Relaxed structures from a DFT study of Pd on La's site in La2O3 (Ia-3)

They can include metastable forms and reference structures, such as a clean host or a free molecule. Learned potentials proposed many of the starting structures, and made any amorphous part.

A periodic cell (La31O48Pd, charge -1), relaxed in DD-RSH-CAM:
80
Lattice="0 0 -11.3787 0 11.3787 0 11.3787 0 0" pbc="T T T"
La 8.535 2.504 -11.319
La 2.807 3.139 -11.34
O 9.93 10.124 -10.373
O 4.106 1.476 -10.207
O 7.23 4.254 -10.205
O 1.567 7.185 -10.238
O 1.381 10.385 -10.051
O 1.164 4.141 -9.905
O 6.875 7.307 -9.934
O 4.509 9.835 -9.9
O 7.087 1.14 -9.792
O 4.195 4.514 -9.81
O 9.922 6.945 -9.823
O 9.872 1.985 -9.602
La 0.019 8.668 -9.001
La 5.678 2.85 -8.864
La 3.139 0.032 -8.586
La 8.921 0.095 -8.583
La 2.489 5.724 -8.536
La 8.201 5.704 -8.543
La 11.364 2.88 -8.166
La 5.688 8.566 -8.211
O 1.465 1.163 -7.254
O 4.234 6.859 -7.287
O 7.163 10.235 -7.278
O 4.501 1.585 -7.153
O 6.848 4.128 -7.155
O 9.908 4.573 -7.238
O 1.165 7.319 -7.194
O 10.224 9.828 -7.232
O 7.266 7.165 -6.871
O 4.1 9.924 -6.882
O 9.808 1.464 -6.762
O 1.613 4.262 -6.825
La 5.689 0 -5.692
La 2.83 2.482 -5.652
La 8.54 3.178 -5.675
La -0.001 5.688 -5.69
La 5.688 5.691 -5.691
La 2.835 8.199 -5.711
La 8.544 8.897 -5.73
La 0 11.377 -5.692
O 9.764 7.116 -4.56
O 1.569 9.914 -4.622
O 7.277 1.455 -4.501
O 4.112 4.213 -4.514
O 1.151 1.55 -4.152
O 10.21 4.057 -4.19
O 4.527 7.253 -4.226
O 6.874 9.793 -4.23
O 4.213 1.141 -4.107
O 7.142 4.517 -4.096
O 1.469 6.807 -4.145
O 9.909 10.216 -4.13
La 5.687 2.811 -3.172
La 0.011 8.5 -3.218
La 3.176 5.672 -2.844
La 8.888 5.655 -2.849
La 2.455 11.284 -2.801
La 8.235 11.345 -2.796
La 5.701 8.529 -2.517
La 11.36 2.712 -2.382
O 1.507 9.39 -1.782
O 1.455 4.435 -1.559
O 7.182 6.862 -1.574
O 4.288 10.238 -1.593
O 6.869 1.547 -1.483
O 10.214 7.237 -1.479
O 4.503 4.072 -1.448
O 9.995 0.994 -1.334
O 4.145 7.123 -1.18
O 7.271 9.901 -1.176
O 9.807 4.192 -1.148
O 1.445 1.253 -1.011
La 2.843 8.874 -0.061
La 5.688 -0.001 -0.004
Pd 11.377 -0.001 -0.003
La 5.688 5.691 -0.001
La 11.376 5.688 -0.002
La 8.569 8.238 -0.045

A periodic cell (La31O48Pd, charge -2, net moment 1 μB), relaxed in DD-RSH-CAM:
80
Lattice="0 0 -11.3787 0 11.3787 0 11.3787 0 0" pbc="T T T"
La 11.377 5.682 -11.377
La 8.524 8.197 -11.351
La 2.874 8.812 -11.361
Pd 1.217 0.001 -11.327
O 4.099 1.467 -10.213
O 7.241 4.212 -10.238
O 1.586 7.12 -10.221
O 1.176 4.106 -9.902
O 6.82 7.226 -9.911
O 9.477 9.696 -9.923
O 4.555 9.775 -9.902
O 7.093 1.127 -9.817
O 4.223 4.526 -9.8
O 9.905 6.758 -9.808
O 9.958 1.854 -9.725
O 1.512 10.07 -9.674
La 5.69 2.823 -8.898
La 11.308 8.561 -8.893
La 8.872 0.034 -8.573
La 8.192 5.649 -8.551
La 2.49 5.691 -8.534
La 3.179 11.363 -8.544
La 11.347 2.841 -8.199
La 5.721 8.535 -8.193
O 1.474 1.155 -7.283
O 4.237 6.849 -7.276
O 4.526 1.572 -7.165
O 6.848 4.089 -7.153
O 9.905 4.546 -7.237
O 1.157 7.27 -7.153
O 7.148 10.228 -7.247
O 10.251 9.806 -7.099
O 7.285 7.139 -6.855
O 4.112 9.902 -6.855
O 9.827 1.48 -6.752
O 1.595 4.249 -6.828
La -0.001 0.004 -5.686
La 2.836 2.495 -5.704
La 8.548 3.184 -5.663
La 5.695 5.681 -5.694
La 11.376 5.707 -5.686
La 2.835 8.191 -5.704
La 8.556 8.883 -5.692
La 5.691 11.373 -5.7
O 7.235 1.467 -4.552
O 4.107 4.224 -4.54
O 9.801 7.164 -4.516
O 1.592 9.903 -4.546
O 1.18 1.577 -4.258
O 6.839 9.772 -4.257
O 10.228 4.146 -4.229
O 4.525 7.26 -4.244
O 4.227 1.158 -4.13
O 7.154 4.531 -4.103
O 1.467 6.86 -4.105
O 9.917 10.206 -4.094
La 5.678 2.829 -3.192
La 0.012 8.559 -3.145
La 2.533 11.345 -2.853
La 8.192 0.02 -2.846
La 3.181 5.685 -2.849
La 8.89 5.699 -2.83
La 11.367 2.814 -2.516
La 5.709 8.524 -2.522
O 9.68 1.451 -1.887
O 1.487 4.562 -1.565
O 7.139 6.822 -1.598
O 4.281 10.184 -1.614
O 6.74 1.543 -1.482
O 4.52 4.105 -1.476
O 10.226 7.288 -1.461
O 1.354 9.683 -1.522
O 1.691 1.548 -1.314
O 4.122 7.127 -1.177
O 7.273 9.894 -1.172
O 9.805 4.283 -1.143
La 8.567 2.49 -0.036
La 2.837 3.191 -0.002
La 5.697 5.664 -0.012
La 5.684 11.361 -0.016

A periodic cell (La31O48Pd, charge -3), relaxed in DD-RSH-CAM:
80
Lattice="0 0 -11.3787 0 11.3787 0 11.3787 0 0" pbc="T T T"
La 8.517 8.194 -11.357
La 2.822 8.868 -11.372
La 2.827 3.15 -11.346
Pd 1.424 0.216 -11.095
O 4.224 1.54 -10.19
O 7.244 4.219 -10.232
O 1.569 7.14 -10.213
O 1.172 4.134 -9.901
O 6.822 7.229 -9.911
O 9.465 9.698 -9.927
O 4.581 9.815 -9.895
O 7.114 1.127 -9.817
O 4.228 4.543 -9.778
O 9.902 6.767 -9.814
O 9.898 1.897 -9.704
O 1.518 10.086 -9.622
La 5.711 2.832 -8.881
La 11.31 8.582 -8.893
La 3.174 0.039 -8.584
La 8.866 0.04 -8.577
La 8.2 5.655 -8.552
La 2.486 5.696 -8.543
La 11.364 2.815 -8.233
La 5.709 8.554 -8.205
O 9.907 4.526 -7.253
O 4.232 6.853 -7.28
O 1.478 1.168 -7.247
O 1.141 7.263 -7.166
O 7.14 10.238 -7.246
O 4.528 1.598 -7.134
O 6.869 4.109 -7.133
O 10.235 9.801 -7.1
O 7.272 7.146 -6.861
O 4.114 9.898 -6.861
O 9.819 1.476 -6.761
O 1.599 4.239 -6.84
La 11.374 -0.001 -5.683
La 2.819 2.484 -5.678
La 8.552 3.17 -5.663
La 5.687 5.683 -5.694
La 11.371 5.673 -5.711
La 2.827 8.194 -5.722
La 8.539 8.885 -5.702
La 5.659 11.364 -5.69
O 7.218 1.465 -4.557
O 9.758 7.118 -4.558
O 1.568 9.898 -4.621
O 4.096 4.229 -4.525
O 6.829 9.765 -4.258
O 1.155 1.564 -4.229
O 10.228 4.122 -4.223
O 1.464 6.805 -4.161
O 4.523 7.263 -4.242
O 4.199 1.137 -4.111
O 7.14 4.521 -4.101
O 9.895 10.2 -4.104
La 5.651 2.822 -3.184
La 0.011 8.501 -3.208
La 8.187 0.019 -2.855
La 3.169 5.706 -2.827
La 8.876 5.68 -2.834
La 2.488 11.284 -2.797
La 0.003 2.801 -2.492
La 5.692 8.528 -2.51
O 9.678 1.448 -1.891
O 1.488 9.369 -1.747
O 1.484 4.57 -1.558
O 7.135 6.818 -1.603
O 4.306 10.21 -1.624
O 6.746 1.554 -1.49
O 4.516 4.109 -1.471
O 10.198 7.273 -1.484
O 1.725 1.552 -1.298
O 4.139 7.134 -1.157
O 7.285 9.893 -1.182
O 9.809 4.281 -1.142
La 8.559 2.497 -0.041
La 0.006 5.702 -0.009
La 5.68 5.671 -0.006
La 5.685 11.377 -0.01

A periodic cell (La31O48Pd, charge -1, net moment 2 μB), relaxed in DD-RSH-CAM with forces of up to 0.11 eV/Å left:
80
Lattice="0 0 -11.3787 0 11.3787 0 11.3787 0 0" pbc="T T T"
La 2.821 3.161 -11.372
O 9.808 9.915 -10.259
O 4.13 1.474 -10.212
O 7.28 4.222 -10.216
O 1.568 7.173 -10.227
O 10.254 1.57 -9.919
O 1.168 4.131 -9.906
O 6.856 7.275 -9.924
O 4.518 9.814 -9.918
O 7.17 1.156 -9.808
O 4.23 4.528 -9.79
O 9.914 6.86 -9.817
O 1.463 10.254 -9.809
La 5.704 2.846 -8.882
La 0.004 8.598 -8.934
La 3.16 0.008 -8.56
La 8.932 11.37 -8.602
La 2.5 5.708 -8.537
La 8.202 5.692 -8.549
La 0.011 2.819 -8.22
La 5.684 8.547 -8.207
O 9.922 4.521 -7.281
O 4.224 6.861 -7.266
O 7.156 10.214 -7.282
O 1.474 1.168 -7.249
O 6.861 4.111 -7.156
O 1.161 7.278 -7.159
O 10.222 9.807 -7.172
O 4.528 1.59 -7.15
O 9.812 1.463 -6.865
O 1.589 4.234 -6.853
O 7.263 7.153 -6.865
O 4.101 9.921 -6.858
La -0.001 0.001 -5.693
La 5.688 0 -5.692
La 2.844 2.502 -5.678
La 8.548 3.177 -5.695
La 5.69 5.689 -5.691
La 11.376 5.689 -5.69
La 2.827 8.204 -5.689
La 8.529 8.876 -5.707
O 7.277 1.457 -4.526
O 4.112 4.225 -4.52
O 9.788 7.148 -4.532
O 1.562 9.916 -4.518
O 1.155 1.57 -4.21
O 10.214 4.098 -4.224
O 4.514 7.265 -4.23
O 6.848 9.79 -4.234
O 4.219 1.164 -4.103
O 7.151 4.515 -4.116
O 1.456 6.856 -4.104
O 9.903 10.21 -4.136
La 5.691 2.829 -3.178
La 11.365 8.557 -3.161
La 8.877 5.672 -2.852
La 2.447 0.006 -2.779
La 3.175 5.686 -2.832
La 8.217 11.37 -2.821
La 5.674 8.529 -2.503
La 11.371 2.781 -2.449
O 9.914 1.124 -1.574
O 1.462 4.517 -1.568
O 7.147 6.846 -1.59
O 4.209 10.222 -1.574
O 6.858 1.565 -1.466
O 4.521 4.1 -1.461
O 10.208 7.244 -1.476
O 1.12 9.81 -1.464
O 9.807 4.209 -1.157
O 4.098 7.157 -1.167
O 7.244 9.904 -1.172
O 1.568 1.464 -1.125
Pd -0.001 0 -0.001
La 5.689 0.001 -0.002
La 8.595 2.444 0.001
La 0.002 5.689 -0.002
La 5.685 5.687 -0.002
La 8.556 8.221 -0.013
La 2.78 8.934 -0.008

A periodic cell (La31O48Pd, charge +3), relaxed in DD-RSH-CAM with forces of up to 0.30 eV/Å left:
80
Lattice="0 0 -11.3787 0 11.3787 0 11.3787 0 0" pbc="T T T"
Pd 11.157 0.217 -11.367
La 8.51 2.487 -11.369
La 3.073 8.746 -11.357
La 2.822 3.174 -11.313
O 1.223 10.394 -10.571
O 9.91 10.24 -10.458
O 4.147 1.471 -10.202
O 7.291 4.222 -10.208
O 1.601 7.226 -10.215
O 10.396 1.521 -10.115
O 1.171 4.175 -9.909
O 6.865 7.289 -9.949
O 4.477 9.789 -9.886
O 7.187 1.179 -9.808
O 4.22 4.523 -9.816
O 9.932 6.985 -9.802
La 11.369 8.518 -8.956
La 5.723 2.879 -8.871
La 8.913 0.008 -8.568
La 3.291 0.097 -8.466
La 2.517 5.716 -8.525
La 8.214 5.706 -8.534
La 0.067 2.843 -8.223
La 5.706 8.52 -8.183
O 1.492 1.095 -7.28
O 9.943 4.497 -7.314
O 10.256 9.809 -7.252
O 7.187 10.226 -7.29
O 4.522 1.555 -7.157
O 6.872 4.124 -7.166
O 4.217 6.873 -7.246
O 1.14 7.312 -7.201
O 9.849 1.449 -6.924
O 1.582 4.187 -6.874
O 7.274 7.156 -6.865
O 4.115 9.938 -6.834
La 8.542 8.881 -5.755
La 8.541 3.159 -5.713
La 0.005 5.65 -5.724
La 5.694 5.674 -5.694
La 2.849 8.196 -5.667
La 0.004 11.376 -5.686
La 5.721 11.363 -5.665
La 2.843 2.507 -5.648
O 7.288 1.432 -4.504
O 4.114 4.191 -4.527
O 9.83 7.161 -4.537
O 1.587 9.918 -4.281
O 1.169 1.571 -4.166
O 10.203 4.082 -4.231
O 4.503 7.237 -4.228
O 6.885 9.79 -4.235
O 9.918 10.192 -4.158
O 7.156 4.506 -4.113
O 1.436 6.835 -4.13
O 4.174 1.13 -4.041
La 11.276 8.43 -3.266
La 5.706 2.833 -3.172
La 3.174 5.631 -2.864
La 8.859 5.644 -2.866
La 2.495 0.069 -2.801
La 8.206 11.313 -2.839
La 5.693 8.51 -2.561
La 11.341 2.828 -2.436
O 1.441 4.456 -1.569
O 7.186 6.878 -1.594
O 4.145 10.168 -1.568
O 6.898 1.558 -1.461
O 4.501 4.068 -1.459
O 10.234 7.263 -1.486
O 9.951 0.966 -1.342
O 9.789 4.198 -1.17
O 4.146 7.117 -1.178
O 7.205 9.903 -1.193
O 1.212 1.366 -0.912
O 0.974 10.032 -0.559
La 8.522 8.239 -0.08
La 5.705 0.021 -0.007
La 5.731 5.648 -0.021
La 0.003 5.686 -0.018

A periodic cell (La31O48Pd, charge +4, net moment 1 μB), relaxed in HSE06 with forces of up to 0.18 eV/Å left:
80
Lattice="0 0 -11.3787 0 11.3787 0 11.3787 0 0" pbc="T T T"
La 8.482 2.509 -11.373
La 3.076 8.72 -11.359
Pd 11.089 0.191 -11.289
La 2.904 3.253 -11.291
O 9.852 10.253 -10.487
O 1.173 10.359 -10.476
O 4.112 1.477 -10.24
O 7.3 4.231 -10.208
O 1.602 7.214 -10.215
O 10.32 1.528 -10.056
O 6.879 7.308 -9.959
O 1.179 4.174 -9.909
O 4.47 9.79 -9.899
O 7.16 1.181 -9.802
O 4.232 4.544 -9.821
O 9.941 6.966 -9.808
La 5.729 2.881 -8.857
La 11.374 8.491 -8.919
La 8.871 0.021 -8.534
La 3.268 0.092 -8.481
La 2.529 5.721 -8.517
La 8.226 5.71 -8.537
La 0.061 2.852 -8.222
La 5.703 8.519 -8.199
O 1.481 1.102 -7.284
O 9.948 4.506 -7.305
O 4.223 6.871 -7.255
O 10.251 9.811 -7.251
O 7.183 10.22 -7.296
O 4.515 1.563 -7.179
O 6.878 4.112 -7.167
O 1.135 7.309 -7.197
O 9.836 1.45 -6.906
O 1.587 4.194 -6.869
O 7.281 7.154 -6.869
O 4.106 9.943 -6.847
La 2.849 2.522 -5.674
La 8.538 3.157 -5.721
La 0.014 5.666 -5.729
La 5.701 5.68 -5.701
La 2.865 8.199 -5.68
La 8.541 8.867 -5.748
La 5.734 11.366 -5.698
La 11.375 11.373 -5.701
O 7.3 1.439 -4.518
O 4.121 4.185 -4.535
O 9.838 7.162 -4.533
O 1.623 9.912 -4.326
O 10.241 4.061 -4.205
O 4.506 7.234 -4.234
O 6.885 9.792 -4.242
O 4.198 1.108 -4.082
O 1.185 1.567 -4.137
O 7.171 4.51 -4.118
O 1.443 6.833 -4.122
O 9.935 10.192 -4.149
La 11.289 8.431 -3.255
La 5.727 2.84 -3.18
La 2.575 0.03 -2.915
La 3.181 5.627 -2.88
La 8.844 5.672 -2.866
La 8.207 11.313 -2.848
La 5.695 8.511 -2.575
La 11.298 2.88 -2.53
O 1.442 4.384 -1.594
O 7.198 6.888 -1.6
O 4.125 10.166 -1.587
O 6.892 1.56 -1.469
O 4.539 4.088 -1.462
O 10.248 7.264 -1.486
O 9.956 0.971 -1.342
O 9.786 4.198 -1.191
O 4.145 7.111 -1.183
O 7.2 9.905 -1.199
O 1.172 1.306 -0.684
O 0.937 10.015 -0.476
La 8.525 8.247 -0.084
La 5.701 0.017 -0.013
La 0.001 5.677 -0.015
La 5.763 5.671 -0.027

A periodic cell (La31O48Pd, charge -1, net moment 2 μB), relaxed in HSE06:
80
Lattice="0 0 -11.3787 0 11.3787 0 11.3787 0 0" pbc="T T T"
La 8.595 2.442 -11.372
La 2.821 3.158 -11.363
O 9.804 9.911 -10.261
O 4.132 1.475 -10.214
O 7.285 4.221 -10.221
O 1.578 7.173 -10.235
O 10.258 1.573 -9.915
O 1.165 4.133 -9.905
O 6.853 7.283 -9.925
O 4.517 9.812 -9.916
O 7.172 1.146 -9.802
O 4.232 4.534 -9.783
O 9.911 6.86 -9.816
O 1.466 10.257 -9.807
La 5.708 2.846 -8.879
La 0.008 8.595 -8.938
La 3.156 0.017 -8.559
La 8.204 5.694 -8.55
La 8.936 11.369 -8.598
La 2.502 5.709 -8.535
La 0.017 2.82 -8.223
La 5.684 8.548 -8.208
O 9.921 4.524 -7.287
O 4.224 6.858 -7.269
O 7.157 10.218 -7.288
O 1.475 1.166 -7.248
O 6.857 4.111 -7.156
O 1.159 7.285 -7.16
O 10.231 9.799 -7.175
O 4.533 1.598 -7.148
O 9.811 1.466 -6.863
O 7.266 7.154 -6.861
O 4.094 9.922 -6.857
O 1.597 4.233 -6.847
La 5.688 0 -5.692
La 11.377 0 -5.693
La 2.845 2.502 -5.672
La 8.547 3.174 -5.696
La 5.689 5.689 -5.692
La 11.376 5.688 -5.692
La 2.829 8.206 -5.687
La 8.531 8.876 -5.711
O 7.283 1.456 -4.527
O 4.11 4.225 -4.523
O 9.78 7.146 -4.536
O 1.564 9.913 -4.52
O 1.145 1.578 -4.208
O 10.217 4.092 -4.223
O 4.518 7.267 -4.228
O 6.843 9.781 -4.236
O 4.219 1.16 -4.095
O 7.152 4.519 -4.113
O 1.455 6.854 -4.098
O 9.903 10.212 -4.136
La 5.692 2.829 -3.176
La 11.36 8.556 -3.159
La 2.441 0.009 -2.785
La 3.172 5.684 -2.832
La 8.875 5.669 -2.85
La 8.22 11.361 -2.825
La 5.669 8.531 -2.506
La 11.368 2.783 -2.445
O 9.909 1.121 -1.578
O 1.465 4.517 -1.569
O 7.144 6.844 -1.6
O 4.205 10.231 -1.582
O 6.859 1.566 -1.468
O 4.523 4.094 -1.459
O 10.21 7.244 -1.477
O 1.118 9.805 -1.469
O 4.092 7.158 -1.163
O 7.243 9.903 -1.169
O 1.573 1.467 -1.123
O 9.798 4.206 -1.149
Pd -0.001 0 -0.003
La 5.688 0 -0.002
La -0.001 5.689 -0.003
La 5.687 5.689 -0.003
La 8.555 8.222 -0.02
La 2.781 8.936 -0.012

A periodic cell (La31O48Pd, charge -1), relaxed in HSE06:
80
Lattice="0 0 -11.3787 0 11.3787 0 11.3787 0 0" pbc="T T T"
La 8.662 2.386 -11.358
La 8.5 8.166 -11.372
O 4.139 1.472 -10.217
O 7.324 4.183 -10.221
O 1.555 7.227 -10.23
O 10.392 1.337 -9.996
O 1.16 4.124 -9.912
O 6.804 7.234 -9.911
O 9.375 9.591 -9.862
O 4.44 9.812 -9.925
O 1.258 10.374 -9.927
O 7.183 1.141 -9.807
O 4.26 4.556 -9.762
O 9.916 6.754 -9.807
La 5.722 2.842 -8.884
La 11.284 8.579 -8.921
La 3.132 0.036 -8.574
La 2.486 5.728 -8.548
La 8.203 5.667 -8.543
La 8.87 11.321 -8.532
La 0.03 2.793 -8.245
La 5.676 8.537 -8.209
O 1.477 1.17 -7.274
O 9.926 4.5 -7.281
O 4.214 6.863 -7.271
O 4.517 1.571 -7.185
O 1.135 7.278 -7.168
O 7.124 10.204 -7.234
O 6.857 4.088 -7.143
O 10.242 9.783 -7.088
O 9.829 1.479 -6.867
O 1.586 4.226 -6.875
O 7.257 7.151 -6.851
O 4.069 9.931 -6.876
La 2.851 2.519 -5.703
La 8.566 3.164 -5.688
La 0 5.687 -5.69
La 5.69 5.688 -5.691
La 2.812 8.21 -5.694
La 8.527 8.856 -5.677
La 0 11.376 -5.691
La 5.69 11.377 -5.691
O 7.31 1.444 -4.505
O 4.123 4.224 -4.531
O 9.792 7.148 -4.507
O 1.551 9.896 -4.513
O 1.137 1.591 -4.293
O 10.242 4.095 -4.214
O 4.521 7.286 -4.238
O 6.86 9.802 -4.196
O 4.254 1.17 -4.146
O 7.164 4.511 -4.11
O 1.453 6.875 -4.1
O 9.902 10.204 -4.107
La 5.702 2.836 -3.172
La 11.348 8.582 -3.137
La 2.508 0.054 -2.848
La 8.892 5.647 -2.835
La 3.174 5.706 -2.839
La 8.246 11.337 -2.807
La 0.094 2.795 -2.46
La 5.656 8.531 -2.497
O 1.462 4.619 -1.575
O 7.118 6.817 -1.619
O 4.195 10.232 -1.574
O 10.118 1 -1.454
O 6.939 1.562 -1.456
O 1.998 1.779 -1.514
O 4.574 4.139 -1.47
O 10.219 7.25 -1.47
O 0.987 10.036 -1.385
O 9.823 4.147 -1.152
O 4.053 7.19 -1.161
O 7.239 9.901 -1.163
La 2.878 3.207 -0.009
La -0.001 5.687 -0.001
La 5.689 5.687 -0.001
La 2.716 8.988 -0.022
Pd -0.001 11.376 -0.002
La 5.689 11.376 -0.002

A periodic cell (La31O48Pd, charge +4, net moment 1 μB), relaxed in DD-RSH-CAM with forces of up to 0.20 eV/Å left:
80
Lattice="0 0 -11.3787 0 11.3787 0 11.3787 0 0" pbc="T T T"
La 5.718 0.014 -11.375
La 3.056 8.749 -11.36
La 2.829 3.171 -11.301
O 9.833 10.394 -10.734
O 1.1 10.364 -10.643
O 4.161 1.463 -10.195
O 10.431 1.56 -10.176
O 7.291 4.214 -10.206
O 1.622 7.216 -10.17
O 1.182 4.177 -9.896
O 6.834 7.253 -9.942
O 4.454 9.78 -9.883
O 7.22 1.171 -9.795
O 4.222 4.501 -9.803
O 9.933 6.995 -9.78
La 5.729 2.872 -8.859
La 0.044 8.387 -8.825
La 3.3 0.098 -8.453
La 2.561 5.675 -8.506
La 8.2 5.695 -8.518
La 8.847 0.062 -8.443
La 0.076 2.854 -8.221
La 5.698 8.514 -8.175
O 1.489 1.095 -7.282
O 9.947 4.498 -7.307
O 10.241 9.823 -7.303
O 7.19 10.254 -7.269
O 4.533 1.545 -7.15
O 6.877 4.119 -7.154
O 4.223 6.875 -7.234
O 1.135 7.282 -7.178
O 9.819 1.45 -6.91
O 1.587 4.177 -6.872
O 7.267 7.157 -6.858
O 4.114 9.928 -6.827
La 0.028 0.002 -5.671
La 2.859 2.513 -5.653
La 8.532 3.168 -5.692
La 0.011 5.626 -5.7
La 5.691 5.67 -5.681
La 8.532 8.864 -5.738
La 2.868 8.189 -5.64
La 5.703 11.356 -5.638
O 7.285 1.425 -4.503
O 4.113 4.194 -4.514
O 9.837 7.161 -4.54
O 1.592 9.918 -4.296
O 1.183 1.57 -4.176
O 10.209 4.091 -4.227
O 4.509 7.247 -4.215
O 6.889 9.782 -4.216
O 9.924 10.185 -4.17
O 7.154 4.497 -4.11
O 1.442 6.834 -4.116
O 4.181 1.126 -4.037
La 11.279 8.425 -3.255
La 5.706 2.832 -3.163
La 8.854 5.641 -2.878
La 2.515 0.06 -2.824
La 3.182 5.637 -2.848
La 8.207 11.317 -2.849
La 5.681 8.505 -2.554
La 11.354 2.88 -2.481
O 1.453 4.475 -1.557
O 7.168 6.848 -1.585
O 4.16 10.169 -1.564
O 6.904 1.548 -1.455
O 10.218 7.245 -1.487
O 9.995 1.079 -1.441
O 4.494 4.053 -1.445
O 9.796 4.222 -1.177
O 4.137 7.122 -1.158
O 7.253 9.888 -1.151
O 1.243 1.392 -0.91
O 0.939 10.047 -0.649
Pd 11.196 0.319 -0.105
La 8.452 8.117 -0.102
La 8.506 2.524 -0.01
La 5.699 5.62 -0.009
La 0.014 5.68 -0.021

A periodic cell (La31O48Pd, atomic moments summing to 0.9 μB), relaxed in r2SCAN:
80
Lattice="0 0 -11.3787 0 11.3787 0 11.3787 0 0" pbc="T T T"
La 2.795 8.947 -11.353
La 2.82 3.145 -11.337
O 10.006 10.037 -10.46
O 4.151 1.475 -10.22
O 7.305 4.223 -10.229
O 1.599 7.155 -10.24
O 10.434 1.433 -10.074
O 1.173 4.137 -9.908
O 6.879 7.298 -9.935
O 4.545 9.808 -9.928
O 7.229 1.153 -9.806
O 4.234 4.518 -9.793
O 9.923 6.906 -9.827
O 1.567 10.17 -9.688
La 5.733 2.849 -8.871
La 0.061 8.572 -8.914
La 8.229 5.709 -8.559
La 8.973 11.352 -8.627
La 3.184 0.022 -8.533
La 2.532 5.704 -8.53
La 0.057 2.822 -8.241
La 5.699 8.549 -8.218
O 9.947 4.516 -7.311
O 4.234 6.865 -7.265
O 7.187 10.23 -7.322
O 1.482 1.172 -7.231
O 6.875 4.121 -7.164
O 1.177 7.285 -7.151
O 10.242 9.807 -7.204
O 4.557 1.615 -7.129
O 9.813 1.456 -6.94
O 1.592 4.218 -6.861
O 7.286 7.157 -6.865
O 4.114 9.929 -6.839
La 0.009 0.007 -5.694
La 5.702 0.005 -5.688
La 2.861 2.515 -5.659
La 8.549 3.169 -5.717
La 0.009 5.695 -5.693
La 5.697 5.695 -5.694
La 2.847 8.22 -5.67
La 8.538 8.878 -5.725
O 7.294 1.46 -4.535
O 4.11 4.236 -4.517
O 9.804 7.171 -4.524
O 1.582 9.934 -4.45
O 1.152 1.586 -4.181
O 10.216 4.1 -4.235
O 4.52 7.271 -4.221
O 6.849 9.777 -4.243
O 9.917 10.219 -4.152
O 4.211 1.162 -4.057
O 7.159 4.525 -4.124
O 1.448 6.874 -4.075
La 5.7 2.843 -3.166
La 11.341 8.569 -3.143
La 8.861 5.682 -2.86
La 2.419 0.038 -2.758
La 3.166 5.684 -2.825
La 8.218 11.359 -2.844
La 11.335 2.817 -2.467
La 5.656 8.541 -2.508
O 9.881 1.148 -1.629
O 1.466 4.478 -1.567
O 7.16 6.872 -1.593
O 4.16 10.242 -1.573
O 6.874 1.586 -1.46
O 10.217 7.251 -1.48
O 4.515 4.09 -1.448
O 0.941 9.975 -1.313
O 9.788 4.221 -1.156
O 4.088 7.167 -1.152
O 7.241 9.915 -1.167
O 1.381 1.371 -0.942
La 5.697 0.006 -0.002
Pd 11.358 0.023 -0.029
La 8.592 2.451 -0.018
La 0.005 5.695 -0.004
La 5.696 5.697 -0.003
La 8.573 8.243 -0.046

A periodic cell (La31O48Pd, charge -2, atomic moments summing to 0.9 μB), relaxed in r2SCAN:
80
Lattice="0 0 -11.3787 0 11.3787 0 11.3787 0 0" pbc="T T T"
La 0.016 5.696 -11.357
La 5.706 5.69 -11.372
La 8.558 8.215 -11.377
La 2.843 8.845 -11.356
O 4.093 1.46 -10.203
O 7.26 4.228 -10.232
O 1.627 7.11 -10.177
O 9.679 9.898 -10.081
O 1.177 4.113 -9.888
O 6.859 7.276 -9.907
O 4.528 9.778 -9.904
O 7.098 1.124 -9.801
O 4.263 4.545 -9.762
O 9.909 6.833 -9.768
O 9.944 1.901 -9.704
O 1.48 10.086 -9.732
La 5.699 2.825 -8.873
La 11.358 8.513 -8.81
La 8.891 0.079 -8.554
La 3.129 11.372 -8.563
La 2.537 5.681 -8.517
La 8.21 5.654 -8.539
La 11.362 2.86 -8.204
La 5.702 8.54 -8.206
O 1.462 1.152 -7.286
O 4.251 6.851 -7.259
O 7.151 10.224 -7.283
O 4.514 1.579 -7.17
O 9.918 4.565 -7.228
O 6.857 4.084 -7.136
O 1.178 7.271 -7.123
O 10.221 9.794 -7.122
O 7.285 7.136 -6.854
O 4.092 9.917 -6.863
O 9.806 1.476 -6.755
O 1.607 4.244 -6.818
La 0 0.002 -5.677
La 5.687 0.001 -5.709
La 2.837 2.502 -5.695
La 0.013 5.686 -5.66
La 5.701 5.683 -5.68
La 2.85 8.213 -5.68
La 8.531 8.873 -5.697
La 8.555 3.176 -5.644
O 1.572 9.898 -4.553
O 7.246 1.467 -4.548
O 4.101 4.228 -4.534
O 9.787 7.152 -4.53
O 1.145 1.586 -4.279
O 6.824 9.774 -4.253
O 10.246 4.131 -4.206
O 4.541 7.272 -4.225
O 4.233 1.147 -4.143
O 7.149 4.526 -4.081
O 1.472 6.86 -4.092
O 9.9 10.2 -4.11
La 5.663 2.826 -3.171
La 11.366 8.543 -3.173
La 2.522 0.018 -2.817
La 8.213 0.016 -2.839
La 3.181 5.698 -2.829
La 8.886 5.68 -2.82
La 0.041 2.815 -2.482
La 5.701 8.537 -2.509
O 9.739 1.399 -1.849
O 7.162 6.85 -1.579
O 4.253 10.198 -1.586
O 6.75 1.549 -1.476
O 4.559 4.138 -1.463
O 1.481 4.637 -1.542
O 10.213 7.256 -1.478
O 1.294 9.718 -1.548
O 1.884 1.687 -1.424
O 4.12 7.15 -1.154
O 7.28 9.9 -1.153
O 9.813 4.279 -1.116
La 8.571 2.498 -0.035
La 2.852 3.182 -0.009
Pd 11.292 10.086 -0.03
La 5.681 11.371 -0.001
